DFT results

When ordered Hf0.25Zr0.5Ti0.25O2 (Imm2, no. 44) is calculated with r2SCAN meta-GGA, the volume is 12.2 Å³ per atom.
When KMg4As3 (P4/mmm, no. 123) is calculated with GGA-PBEsol, the volume is 25.1 Å³ per atom.
As measured, unstrained ZnS (P63mc) has a volume of 19.81 Å³/atom (diffraction). When wurtzite ZnS (uniaxial [11-20] strain of -2.4%) is calculated with optB88-vdW, the volume is 20.3 Å³ per atom.
We ran r²SCAN+D4 on ordered CsBaAs0.5Sb0.5 (P4mm, no. 99) (under an applied pressure of 1 GPa) and found that its volume is 45.9 Å³ per atom.
We ran GGA-PBEsol on K2NaBi (P63/mmc, no. 194) and found that its volume is 38.8 Å³ per atom.
In the lab, HfO2 (P21/c) shows a volume of 11.53 Å³/atom (diffraction). We ran r2SCAN meta-GGA on HfO2 (C2/m, no. 12) and found that its volume is 14.3 Å³ per atom.
When AlBN2 (Pm, no. 6) ((100)-plane biaxial strain: +2.4%) is calculated with rev-vdW-DF2, the volume is 9.9 Å³ per atom.
We ran PET-OMAD-S (machine-learned potential) on A15 Cr3Ge ((001)-plane biaxial strain: -1%) and found that its volume is 11.4 Å³ per atom.
When ordered Ga0.4Sc0.4Al0.2N (R3m, no. 160) is calculated with r2SCAN meta-GGA, the volume is 10.0 Å³ per atom.
In the lab, Si (Fd-3m) shows a volume of 20.02 Å³/atom (diffraction). We ran vdW-DF3-opt2 on hexagonal diamond Si (P63/mmc) and found that its volume is 20.4 Å³ per atom.
As measured, unstrained InP (F-43m) has a volume of 25.41 Å³/atom (diffraction). When zinc-blende InP (uniaxial [110] strain of +2.4%) is calculated with OFR2, the volume is 25.7 Å³ per atom.
We ran GGA-PBEsol on ordered W0.5Mo0.5Ru (Cmmm, no. 65) and found that its volume is 14.4 Å³ per atom.
We ran HISS+SOC on In4NSbPAs (Cm) (-0.75% uniaxial strain along [010]) and found that its volume is 24.6 Å³ per atom.
When Na2PtSe2 (Cmc21, no. 36) is calculated with GGA-PBEsol, the volume is 22.3 Å³ per atom.
When Ni3In2Ge (P6/mmm) is calculated with GGA-PBEsol, the volume is 15.8 Å³ per atom.
When CaPdH4 (Immm, no. 71) is calculated with GGA-PBEsol, the volume is 10.3 Å³ per atom.